[LDA] monoclinic In2GaAl3Sb6 (Cm): formation energy from the elements = -0.12 eV/atom
[PBEsol] Li6CSe (P-6m2): density of states within about 0.2 eV of the Fermi energy = 0.105 states/eV per atom
[HSE06] rhombohedral lead zirconate titanate 50/50 (R3m): theoretical E_g = 3.81 eV
[PBE] rutile-type silicon(IV) oxide, uniaxially strained by +1.2% along [110]: average transverse strain = -0.099 %
[PBEsol] triclinic LuAgSb4O12 (P-1): density ρ = 6.463 g/cm³, average nearest-neighbour interatomic distance = 1.976 Å, lattice parameter a = 5.403 Å, cell parameter along the b axis = 6.765 Å, lattice parameter c = 7.758 Å, mean Sb-site bond distance (CN = 5) = 1.996 Å
[PBE] trigonal LaLu2AlO6 (P3m1): density ρ = 7.868 g/cm³, average nearest-neighbour interatomic distance = 2.146 Å, lattice parameter a = 3.586 Å, lattice parameter c = 11.60 Å, mean Al-site bond distance (CN = 4) = 2.016 Å
[PBEsol] NiSn (Pnma) (remark: without LO-TO splitting): highest Γ-point phonon frequency = 221 cm⁻¹
[MACE-MPA-0 (machine-learned potential)] cubic Nb6PtAu (Pm-3), (001)-plane biaxial strain: -1.6%: E_strain = 10.39 meV per atom, average in-plane stress (σ_xx + σ_yy)/2 (tensile > 0) = -6.146 GPa
[PBE+D3(BJ)] tetragonal In2AlP3 (I-4m2): theoretical E_g^dir = 1.446 eV
[PBE] SrCdO2 (P4/mmm): theoretical E_g = 0.00 eV
[PBEsol] AuAgZn2 (Fm-3m): mean atomic volume = 15.2 Å³ per atom [lab value: volume = 15.60 Å³/atom (diffraction)]
[SCAN] CoPd3 (P63/mmc), on the lattice of CoNi3: density of states within about 0.2 eV of the Fermi energy = 0.847 states/eV per atom, spin polarization P close to the Fermi level = -71.84 %, largest single-site spin moment (m_max) = 2.024 μ_B [lab value: unstrained CoPd3 (alloy, Fm-3m): ordered moment = 2 μB (for Co, neutron diffuse scattering)]